{"compound": "Ta2S5", "space_group": "Pmmn, #59", "method": "DFT-PBEsol", "formation energy from the elements [eV per atom]": -0.67}
{"compound": "Sb2SiO5", "space_group": "Cmc21, #36", "method": "SevenNet-l3i5 (machine-learned potential)", "volume [Å^3/atom]": 14.0}
{"compound": "BAl3As4", "space_group": "Amm2, #38", "system": "+3% (100) biaxial strain, out-of-plane dimension fixed", "method": "DFT-PBEsol", "theoretical lowest direct band-gap energy E_dir [eV]": 0.163}
{"compound": "Zn5La", "space_group": "P6/mmm, #191", "measured": "volume = 18.36 Å³/atom (296 K, diffraction)", "method": "DFT-PBEsol", "volume [Å^3/atom]": 17.4}
{"compound": "AlGa3N4", "space_group": "P3m1", "system": "-1.5% uniaxial strain along [11-20]", "method": "GFN1-xTB (tight binding)", "E_strained − E_unstrained [meV/atom]": 1.314, "uniaxial stress (+ tensile, − compressive) [GPa]": -2.196}
{"compound": "GeCO4", "space_group": "F-43m, #216", "method": "DFT-PBE", "remark": "doubtful", "directionally averaged hole effective mass (harmonic mean) [m_0]": 1.910, "G_Hill [GPa]": 15.04, "VRH Young's modulus [GPa]": 43.68, "elastic stiffness c44 [GPa]": 15.77, "VRH Poisson's ratio": 0.452}
{"compound": "TiMoWSi3", "space_group": "Amm2, #38", "method": "DFT-PBEsol", "volume [Å^3/atom]": 14.1}
{"compound": "MgSn2CdS4", "space_group": "Cmmm", "system": "at 2 GPa", "method": "DFT-r2SCAN", "volume [Å^3/atom]": 21.2}
{"compound": "ordered Mg0.25Zn0.75S0.75Te0.25", "space_group": "P3m1, #156", "system": "+3% strain along the [11-20] axis, no transverse cell relaxation", "method": "DFT-PBEsol", "theoretical Eg [eV]": 0.22}
{"compound": "Sn3Ag12Sb", "space_group": "Pmm2, #25", "system": "+0.8% uniaxial deformation along [001]", "method": "PET-OMat-S (machine-learned potential)", "volume [Å^3/atom]": 19.6}
{"compound": "ReMo2TiS8", "space_group": "P3m1, #156", "system": "+2% isotropic strain within the (0001) plane", "method": "PBE+D3(BJ)", "remark": "doubtful", "average DOS within approximately ±0.4 eV of the Fermi level [states/eV per atom]": 0.290, "spin polarisation of the electronic states near the Fermi level [%]": 17.35}
{"compound": "Mg2CdHg3O6", "space_group": "P3m1", "method": "DFT-PBEsol", "remark": "doubtful", "average DOS within approximately ±0.4 eV of the Fermi level [states/eV per atom]": 0.076}